DFT results

MgRh2Al (110) (space group P4/mmm, #123) (slab thickness = 4.2 Å) was studied in WC, where its electronic density of states near the Fermi level (within about 0.2 eV) equals 0.623 states/eV per atom.
Within OFR2, VW3 (space group Fm-3m, #225) is found to have an electronic density of states near the Fermi level (within about 0.4 eV) of 0.458 states/eV per atom.
MgNbCo2 (110) (space group Fm-3m, #225) (slab thickness = 6.3 Å) was studied in HISS, where its magnetization M equals 0.50 μ_B/atom.
A neutral Si vacancy in Nb10Si6C (space group P-31m) (34-atom cell, from the pure elements) was studied in r2SCAN, where its E_f equals 3.47 eV.
Mo2Ru3Ni (space group P3m1, #156) was studied in PBEsol, where its formation enthalpy equals 0.10 eV per atom.
Within rVV10, a sheet of HgTeCl (space group P-1) (2 layers) is found to have a theoretical Eg (direct) of 0.820 eV.
Within HSE06, Ge2STe (space group R3m) is found to have a theoretical Eg (direct) of 0.553 eV.
Within vdW-DF2, ScNbO4 (110) (space group C2/c, #15) (slab thickness = 9.0 Å) is found to have a theoretical bandgap energy of 3.06 eV. In experiments on bulk ScNbO4 (monoclinic wolframite-type, P2/c), the band gap is 4.8 eV (powder, UV-vis diffuse reflectance).
Within PBEsol, ordered MgIn0.8Al0.2 (110) (space group P4/mmm, #123) (slab thickness = 9.0 Å) is found to have an electronic density of states near the Fermi level (within about 0.2 eV) of 0.459 states/eV per atom.
SrSnS2 (010) (space group P21/m, #11) (slab thickness = 10.4 Å) was studied in HSE06, where its theoretical bandgap energy equals 1.04 eV.
Mo substituting for W in Ta2W (space group C2/m) (1 in 12) was studied in r2SCAN, where its ΔE_sub equals -0.16 eV.
Within r2SCAN+SOC, Bi substituting for Hf in HfTi4N5 (space group I4/mmm) (1 in 5) is found to have an electronic density of states near the Fermi level (within about 0.4 eV) of 0.419 states/eV per atom.
Within HSE06+D3(BJ), substitutional germanium on the niobium site (GeNb) in 2H-NbS2 (sublattice concentration 1/8) is found to have a ΔE_sub of 4.65 eV.
Within r2SCAN, a neutral tantalum vacancy (VTa) in TaCo7 (space group Fm-3m, #225) (32-atom supercell) is found to have an average nearest-neighbor outward relaxation at the defect site of -0.089 Å and a maximum host-atom displacement Δr_max of 0.089 Å.
Within PBEsol, LaPd2Ga (space group R-3m) is found to have an electronic density of states near the Fermi level (within about 0.2 eV) of 0.512 states/eV per atom, an average band velocity magnitude at EF of 5.333 10⁵ m/s, a Hill-averaged shear modulus GH of 31.65 GPa, a VRH-averaged elastic modulus E of 85.43 GPa, an elastic constant C11 of 159.6 GPa and an elastic constant C12 of 79.66 GPa.
RbKPtTe2 (space group Imm2, #44) was studied in PBEsol, where its Hill-averaged shear modulus GH equals 10.11 GPa, its VRH-averaged elastic modulus E equals 26.68 GPa, its Poisson's ratio (Hill) equals 0.319, its vL (polycrystal) equals 2.566 km/s and its polycrystalline transverse sound velocity equals 1.323 km/s.
Se substituting for Cl (2-fold site) in CsSrCl3 (space group P4/mbm) (1 in 18) was studied in M05-2X (remark: doubtful: differences from other cells or methods may come from unequal k-meshes, smearings or other settings), where its largest on-site spin moment equals 0.514 Bohr magnetons.
Within r2SCAN, In2AlAsSb2 (space group P1, #1) is found to have an energy at which optical absorption first reaches 10 per micrometre of 1.767 eV, a reflectance at 589 nm of 40.85 %, a refractive index at a wavelength of 193 nm of 0.866 and an optical extinction coefficient at a wavelength of 193 nm of 2.303.
Ge substituting for Al in YAlO3 (space group Pnma) (1 in 8) was studied in HSE06, where its theoretical largest gap near EF equals 4.293 eV, its theoretical energy separation between the highest filled and lowest empty states equals 1.430 eV, its net spin magnetisation per cell equals 1 Bohr magnetons and its largest on-site spin moment equals 0.391 Bohr magnetons.
Within PBEsol, substitutional molybdenum on the tantalum site (MoTa) in K2TaNbO6 (space group Cm, #8) (sublattice concentration 1/4) is found to have a theoretical largest gap near EF of 1.460 eV and a theoretical energy separation between the highest filled and lowest empty states of 0.000 eV. As measured, undoped KTa0.5Nb0.5O3 (alloy) has a band gap of 3.6 eV.
Within r2SCAN+SOC, MgHfZrPd (space group P4mm, #99) is found to have an electronic density of states near the Fermi level (within about 0.2 eV) of 0.518 states/eV per atom and an average band velocity magnitude at EF of 4.780 10⁵ m/s.
Substitutional fluorine on the oxygen site (FO) in Y4O (space group Pm-3m, #221) (sublattice concentration 1/8) was studied in r2SCAN, where its ΔE_sub equals 0.50 eV.
Cs2CuAuCl2Br4 (100) (space group I4/mmm, #139) (slab thickness = 14.9 Å) was studied in HSE06, where its surface energy σ equals 0.08 J m-2.
Mg2AgInS4 (space group Fmm2, #42) was studied in PBEsol, where its cell volume per atom equals 23.1 Å3/atom.